First-principles data

PBE gives Pd<sub>4</sub>Pt<sub>2</sub>Ge<sub>3</sub> (No. 38) a formation energy of -0.5 eV per atom.

r²SCAN+D3(BJ) predicts that In<sub>6</sub>TeSe<sub>2</sub>S<sub>3</sub> (No. 8) (remark: doubtful: it includes the strain energy of another functional's geometry) has a formation energy of -0.7 eV per atom.

LDA gives GaAlO3 (R3c) a formation energy of -2.8 eV per atom.

LDA gives PtTe (No. 166) (remark: doubtful: it includes the strain energy of another functional's geometry) a formation energy of -0.3 eV per atom.

SevenNet-0 (machine-learned potential) predicts that Ni<sub>2</sub>GaSb (No. 31) (remark: doubtful: it relaxed to a cell whose proportions differ from the given one's by over 8%) has a formation energy of -0.3 eV per atom.

PBEsol predicts that lautite (CuAsS) (Pnma) has a formation energy of -0.2 eV per atom. In experiments on it, the formation enthalpy is -64.3 kJ/mol (at 298 K, by electromotive force measurements).

rev-vdW-DF2 predicts that Sn<sub>3</sub>SSe<sub>5</sub> (No. 157) has a formation energy of -0.4 eV per atom.

optB88-vdW gives CuAu<sub>7</sub> (No. 225) a formation energy of 0.0 eV per atom.

PBEsol gives WMoSi<sub>4</sub> (No. 11) a formation energy of -0.5 eV per atom.

PBE gives Cd<sub>2</sub>Al<sub>3</sub>InO<sub>8</sub> (No. 166) a formation energy of -2.2 eV per atom.

PET-OMAD-S (machine-learned potential) predicts that L12 LaSn3 (Pm-3m) has a formation energy of -0.6 eV per atom. Experimentally, it has a formation enthalpy of -60.25 kcal/mol (AuCu3 type, 298 K, DTA).

PBE gives GaBP<sub>2</sub> (No. 26) a formation energy of -0.2 eV per atom.

PW91 gives LaYZr<sub>2</sub>O<sub>7</sub> (No. 74) (remark: doubtful: it includes the strain energy of another functional's geometry) a formation energy of -3.6 eV per atom.

PBEsol gives LiSc<sub>3</sub> (No. 71) a formation energy of 0.1 eV per atom.

PBE+D3 predicts that Al<sub>2</sub>NP (No. 160) (remark: doubtful: it includes the strain energy of another functional's geometry) has a formation energy of -0.7 eV per atom.

SCAN gives Ba<sub>6</sub>SiGeO<sub>10</sub> (No. 121) (remark: doubtful: it includes the strain energy of another functional's geometry) a formation energy of -3.0 eV per atom.

PBE predicts that CoNiSi<sub>2</sub> (No. 4) has a formation energy of -0.5 eV per atom.

PET-OMat-S+D3(BJ) (machine-learned potential) predicts that In<sub>2</sub>GaSb<sub>3</sub> (No. 119) has a formation energy of 0.0 eV per atom.

PET-OMAD-S+D3(BJ) (machine-learned potential) predicts that Ba<sub>3</sub>AlAs<sub>3</sub> (No. 64) has a formation energy of -1.0 eV per atom.

MACE-MPA-0+D3(BJ) (machine-learned potential) predicts that a sheet of BiSbSTe2 (C2/m) (1 layer) has a formation energy of -0.2 eV per atom.

SevenNet-0+D3(BJ) (machine-learned potential) predicts that GeSiO<sub>4</sub> (No. 20) has a formation energy of -2.3 eV per atom.

LDA predicts that Zr3Cu3PdSi2 (P-62m) (remark: doubtful: it includes the strain energy of another functional's geometry) has a formation energy of -0.6 eV per atom.

PET-OMat-S+D3(BJ) (machine-learned potential) gives c-sodium thiophosphate a formation energy of -1.0 eV per atom.

PET-MAD-S 1.6 (machine-learned potential) predicts that Ge<sub>3</sub>Si (No. 156) has a formation energy of 0.0 eV per atom.